DFT results

[r²SCAN] aluminum nitride (space group P63/mmc) (remark: without LO-TO splitting): highest Γ-point phonon frequency = 805 cm⁻¹; vs experiment: AlN (F-43m): highest zone-centre phonon = 646 cm⁻¹ (film, infrared spectroscopic ellipsometry)
[GGA-PBE] CuAu-ordered Ga0.5Al0.5N (space group P-4m2): lowest optical phonon frequency at Γ (imaginary shown as negative) = 249.9 cm⁻¹, average high-frequency dielectric constant = 5.227; vs experiment: Ga0.5Al0.5N (alloy, P63mc): electronic permittivity = 4.4 (film, in the basal plane, infrared ellipsometry)